Formula, Symmetry, System, Theory, Remark, Result, expt.
Cd₄HgSeTe₄, No. 160, -, DFT-HSE06, -, theoretical E_g^dir 0.780 eV, -
BaSrBiTaO6, Cm, -, GW (G0W0 from HSE06), -, theoretical E_g^dir 4.011 eV, -
Al₂O₃, No. 36, -, DFT-PBEsol, -, theoretical E_g^dir 4.160 eV, "Al2O3 (sapphire, R-3c): band gap 9.0 eV"
KLaO₂, No. 194, -, DFT-HSE06, -, theoretical E_g^dir 5.276 eV, -
I₂Lu₂Pb, No. 166, -, r²SCAN+rVV10, -, theoretical E_g^dir 0.899 eV, -
GaIn₂Na₃O₆, No. 162, -, DD-PBE0, -, theoretical E_g^dir 4.928 eV, -
CaO₃Zr, No. 148, -, DD-RSH-CAM, -, theoretical E_g^dir 8.248 eV, -
GeIrTa, No. 216, "+2.4% biaxial strain in the (110) plane, other dimensions held", DD-PBE0, -, theoretical E_g^dir 1.772 eV, -
Cl₃CsMg, No. 221, on the lattice of CsCdCl3, SCAN, -, theoretical E_g^dir 4.741 eV, unstrained Cl3CsMg (P63/mmc): band gap 8.5 eV
FNa₃Te, No. 221, -, DSH, -, theoretical E_g^dir 4.343 eV, -
chalcostibite CuS₂Sb, -, +1.2% uniaxial strain along [100], DFT-HSE06, -, theoretical E_g^dir 1.701 eV; strain energy per atom 0.842 meV/atom; tension-positive uniaxial stress 1.061 GPa, "unstrained CuS2Sb (Pnma): smallest direct gap 1.6 eV (300 K, optical absorption)"
CdS₃SeZn₃, No. 160, -, RS-DDH, -, theoretical E_g^dir 2.525 eV, -
O₄SbSc, No. 65, -2% biaxial strain in the (010) plane, DFT (LDA), -, theoretical E_g^dir 1.750 eV, -
Mo2CrS2Se4, P3m1, -3% biaxial strain in the (0001) plane, HSEsol, not the ground state; doubtful, theoretical E_g^dir 0.167 eV, -
C₃Ge₂Zr, No. 44, on the lattice of ZrSi2C3, DFT-HSE06, -, theoretical E_g^dir 1.372 eV, -
Ba₂O₆SrW, No. 12, -, DFT-HSE06, -, theoretical E_g^dir 4.500 eV, -
wurtsalt N₂ZnZr, No. 156, -, HLE17, -, theoretical E_g^dir 3.064 eV, -
hexagonal GaTe, No. 194, "+2.4% uniaxial strain along [1-100], other dimensions held", HSE06+D3, -, theoretical E_g^dir 1.246 eV; strain energy per atom 3.912 meV/atom; tension-positive uniaxial stress 1.727 GPa, "GaTe (P63/mmc): smallest direct gap 1.45 eV (film, optical transmission)"
Al₃GaN₄, No. 156, -0.75% uniaxial strain along [0001], PBEsol+D3, -, theoretical E_g^dir 3.532 eV, "Al0.75Ga0.25N (alloy, wurtzite, P63mc): band gap 5.25 eV (film, 300 K, deep-UV photoluminescence)"
AsCaLaS, No. 160, -, DFT-r2SCAN, -, theoretical E_g^dir 1.342 eV, -
AsLi₂Te₄Tl, No. 121, -, DFT-PBEsol, doubtful: the gap is so narrow that the bands may be crossed or inverted, theoretical E_g^dir 0.224 eV, -
LiTe₂V, No. 194, -, SCAN0, -, theoretical E_g^dir 1.505 eV, -
LuO₂, No. 12, -, DFT-PBEsol, -, theoretical E_g^dir 3.674 eV, -
Zn2SSe, P3m1, at 4 GPa, DFT-r2SCAN, -, theoretical E_g^dir 2.292 eV, -